MACE-MPA-0 (machine-learned potential) gives scrutinyite-type stannic oxide (at a pressure of 6 GPa) a volume of 12 Å³/atom. When SnO2 (P42/mnm) at ambient pressure is measured, the volume is 11.92 Å³/atom (diffraction). PET-OMat-S (machine-learned potential) gives GaInP2 (space group Cm) (uniaxially strained by +1.5% along [100]) a volume of 24 Å³/atom. PET-OMAD-S (machine-learned potential) gives SnBa2Te4 (space group I4/mmm) a volume of 39 Å³/atom. PBE+D3(BJ) predicts that GeO2 (space group I41/amd) has a volume of 11 Å³/atom. In the lab, GeO2 (P42/mnm) shows a volume of 9.22 Å³/atom (diffraction). CHGNet 0.3.0+D3(BJ) (machine-learned potential) predicts that Zr3HfO8 (space group Amm2) has a volume of 11 Å³/atom. PBE+U predicts that Co3Mn4TbO12 (space group Im-3) has a volume of 10 Å³/atom. PBEsol gives Fe2LiNaSb2 (space group P4mm) a volume of 20 Å³/atom. PBEsol gives germanium(IV) nitride (Ge3N4) (space group P31c) (under biaxial strain of +1% in the (0001) plane) a volume of 13 Å³/atom. PBE gives AlGa2ScN4 (space group P3m1) (under biaxial strain of +3.6% in the (0001) plane) a volume of 13 Å³/atom. PBEsol predicts that TiRuO3 (space group R3c) (at 5 GPa) has a volume of 10 Å³/atom. r2SCAN gives Cu2ThSi2 (space group P4/nmm) a volume of 17 Å³/atom. PBE+D3 predicts that zinc(II) selenide (ZnSe) (space group P63/mmc) has a volume of 19 Å³/atom. As measured, ZnSe (F-43m) has a volume of 22.55 Å³/atom (diffraction).